DFT results

YbIr2 (Fd-3m) was studied in SCAN, where its atomic volume equals 17 Å^3/atom. When it is measured, the volume is 17.37 Å³/atom (diffraction). Within DFT-PBEsol, the (110) surface of GeO2 (C2/m) (11.3 Å film) is found to have an E$_{vac}$ − E$_{CBM}$ of 5.5 eV. Within rVV10, the $\mathrm{Bi_{Sn}}$ defect in hafnium tin platinum sulfide (HfSnPt$_2$S$_8$) (Cm, No. 8) (substituted fraction x = 1/4) (remark: doubtful) is found to have a calculated widest DOS gap near the Fermi level E$_F$ of 0.216 eV. The neutral $\mathrm{V_{O}}$ defect (next to 1 Si) in ordered Sn$_{0.25}$Ge$_{0.25}$Si$_{0.5}$O$_2$ (P$\bar{4}$, No. 81) (vs. pure elements, 24 atoms/cell) was studied in SevenNet-l3i5+D3(BJ) (machine-learned potential), where its E$_f$ equals 3.6 eV. Within DFT-HSE06, a (110)-oriented film of CaScZnGa intermetallic (thickness: approx. 7 Å) is found to have a work function Φ of 3.6 eV. Within DFT-PBEsol, the (11$\bar{2}$0) surface plane of CaScCu$_2$Ga$_2$ intermetallic (P$\bar{3}$m1, No. 164) (film 8.6 angstroms in thickness) is found to have an average DOS within approximately ±0.2 eV of the Fermi level of 0.797 states/eV per atom. AgMnO2 (C2/m) was studied in optB88-vdW (remark: not the ground state; doubtful: the moment doesn't fit the electron count, so bands are partly filled on this k-mesh), where its largest local spin magnetic moment μ$_{spin}$ equals 3.626 μB. The (0 1 0) surface plane of Ga$_3$NP$_2$ (Imm2, No. 44) (film 21.9 angstroms in thickness) was studied in DFT (LDA), where its valence band maximum below the vacuum level equals 5.3 eV.